{"compound": "Ca5Au2", "space_group": "C2/c", "system": "-1.2% uniaxial strain along [010]", "method": "r2SCAN meta-GGA", "cell volume per atom [Å³ per atom]": 32, "lab value": "unstrained Ca5Au2 (C2/c): volume = 31.50 Å³/atom (diffraction)"}
{"compound": "Fe3Ni", "space_group": "P2/m", "system": "-1% uniaxial strain along [100]", "method": "GGA-PBEsol", "cell volume per atom [Å³ per atom]": 11}
{"compound": "MgCd3SSe3", "space_group": "P3m1", "method": "GGA-PBEsol", "cell volume per atom [Å³ per atom]": 27}
{"compound": "intermetallic Li2LaNi", "space_group": "Cmcm", "method": "r2SCAN meta-GGA", "cell volume per atom [Å³ per atom]": 21}
{"compound": "Al1 As1 Ga4 P4", "space_group": "Imm2", "method": "r2SCAN meta-GGA", "cell volume per atom [Å³ per atom]": 21}
{"compound": "Hg2 S1 Se2 Zn1", "space_group": "P3m1", "method": "PET-OMat-S (machine-learned potential)", "cell volume per atom [Å³ per atom]": 22}
{"compound": "vanadium gallium carbide V2GaC", "space_group": "P63/mmc", "system": "-0.5% axial strain in the [1-100] direction", "method": "GGA-PBEsol", "cell volume per atom [Å³ per atom]": 12}
{"compound": "intermetallic RhAgIr6", "space_group": "P4/mmm", "method": "PET-OMat-S (machine-learned potential)", "cell volume per atom [Å³ per atom]": 15}